Computed values

AlRh (space group C2/m)
functional: MACE-MPA-0 (machine-learned potential)
volume: 14 Å³/atom

Cu2ZnGeTe4 (space group I-42m), +0.8% biaxial strain in the (001) plane
functional: optB88-vdW
remark: doubtful
density of states within about 0.2 eV of the Fermi level: 0.079 states/eV per atom

lithium chloride (space group P63/mmc, hexagonal)
functional: RPBE+D3
remark: doubtful
hole mass (harmonic mean over directions): 1.899 m_e

TiB (space group Pnma), +1.6% biaxial strain in the (001) plane
functional: PBEsol
volume: 11 Å³/atom
measured: unstrained TiB (Pnma): volume = 10.67 Å³/atom (diffraction)

WC-type niobium nitride, (10-10)-plane biaxial strain: -2.4%, cell clamped out of plane
functional: WC
density of states within about 0.2 eV of the Fermi level: 0.122 states/eV per atom

VCoSi (space group F-43m, cubic), uniaxially strained by +2% along [001]
functional: AM05
energy relative to the unstrained cell: 4.225 meV/atom
uniaxial stress, positive in tension: 5.181 GPa

ordered Al0.25In0.75As (space group P-43m, cubic)
functional: r²SCAN
lowest optical phonon at the zone centre (negative if imaginary): 54.27 cm⁻¹

InGaAlP3 (space group P3m1)
functional: LDA
remark: without LO-TO splitting
highest zone-center phonon: 438 cm-1

MnFe2Pt9 (space group P4/mmm, tetragonal)
functional: AM05
remark: doubtful: it includes the strain energy of another functional's geometry
formation energy: -0.2 eV/atom

ordered Mg0.5Zn0.5O (space group Pmmn, orthorhombic), (010)-plane biaxial strain: +1%
functional: rigid-ion Morse (force field)
energy relative to the unstrained cell: 1.854 meV/atom
mean in-plane stress, positive in tension: 3.126 GPa

GeGa2Te4, sheet
functional: LDA (VWN)
theoretical band gap: 0.0 eV

BaPbTi2O6 (space group Cm, monoclinic), lattice fixed to that of BaPbZr2O6
functional: LDA
remark: doubtful: a control may not isolate what it is meant to, or may not be quite as described
theoretical band gap: 2.8 eV

PdNi6 (space group Immm, orthorhombic), (010)-plane biaxial strain: +0.8%
functional: PET-OMat-S (machine-learned potential)
energy relative to the unstrained cell: 0.863 meV/atom
mean in-plane stress, positive in tension: 1.450 GPa

MoGeSi (space group I4mm, tetragonal)
functional: PBE
density of states within about 0.2 eV of the Fermi level: 0.138 states/eV per atom

orthorhombic MgSiN2 (space group Pna21), -2% biaxial strain in the (100) plane
functional: HSE06@PBE
theoretical smallest direct gap: 6.126 eV
measured: MgSiN2 (Pna21): smallest direct gap = 6.35 eV (film, optical transmittance)

Si2GeO6 (space group C222, orthorhombic)
functional: GLLB-SC
remark: doubtful
hole mass (harmonic mean over directions): 3.847 m_e

Ba2PbHfO6 (space group P4/mmm, tetragonal)
functional: MACE-MPA-0 (machine-learned potential)
bulk modulus: 127 GPa

HfTaO4 (space group P21/c, monoclinic)
functional: revPBE
remark: doubtful
density of states within about 0.4 eV of the Fermi level: 0.471 states/eV per atom

Ta3Ni4 (space group R-3, rhombohedral)
functional: PBE
formation energy: -0.2 eV/atom

ZrSiC2 (space group Cm, monoclinic), at 1.5 GPa
functional: PBE
hole mass (harmonic mean over directions): 1.607 m_e

La2MnAlO6 (space group P4/mmm, tetragonal), at 12 GPa
functional: vdW-DF-cx
density of states within about 0.2 eV of the Fermi level: 0.228 states/eV per atom

Ba2BiNbO6 (space group P4/mmm, tetragonal), at 10 GPa
functional: LDA
density of states within about 0.2 eV of the Fermi level: 0.141 states/eV per atom

Cu2CdTiS4 (space group I-42m, tetragonal), (110)-plane biaxial strain: -0.75%
functional: PBEsol
lattice constant a: 5.440 Å
lattice constant c: 10.48 Å
density: 4.453 g/cm³
mean distance to the nearest neighbour: 2.301 Å
shortest distance from Cd to its first shell of neighbours: 2.507 Å
longest distance from Cd to its first shell of neighbours: 2.507 Å

rock-salt NaCl (space group Fm-3m)
functional: PBE+D3(BJ)
volume: 22 Å³/atom
measured: volume = 22.42 Å³/atom (295 K, diffraction)

Cd2ZnCl6, sheet
functional: PBE+D3(BJ)
electron affinity: 3.6 eV

indium monotelluride (space group C2/m, monoclinic), lattice fixed to that of InSe
functional: LDA
lowest optical phonon at the zone centre (negative if imaginary): 31.62 cm⁻¹

Sc2InAl2N5 (space group I4/mmm), -1% uniaxial strain along [001]
functional: PBEsol
volume: 10 Å³/atom

Li4SrSe2Br2 (space group P4/mmm, tetragonal), uniaxially strained by +1.5% along [110]
functional: PW91
electron effective mass: 0.43 m_e

TaW2MoSe8 (space group Pmm2, orthorhombic)
functional: PBE+D3(BJ)
lattice constant a: 3.318 Å
lattice constant b: 12.66 Å
lattice constant c: 5.752 Å
density: 8.774 g/cm³
mean distance to the nearest neighbour: 2.542 Å
shortest distance from Mo to its first shell of neighbours: 2.537 Å

TaVMoSi6 (space group P2, monoclinic), at 3 GPa
functional: r²SCAN
density of states within about 0.2 eV of the Fermi level: 0.371 states/eV per atom

GaIn5N6 (space group P3m1, trigonal), (11-20)-plane biaxial strain: +3%, cell clamped out of plane
functional: PBE
mean distance to the nearest neighbour: 2.163 Å
shortest distance from In to its first shell of neighbours: 2.198 Å
longest distance from In to its first shell of neighbours: 2.260 Å

MoSTe (space group R3m, rhombohedral)
functional: LDA
theoretical band gap: 0.3 eV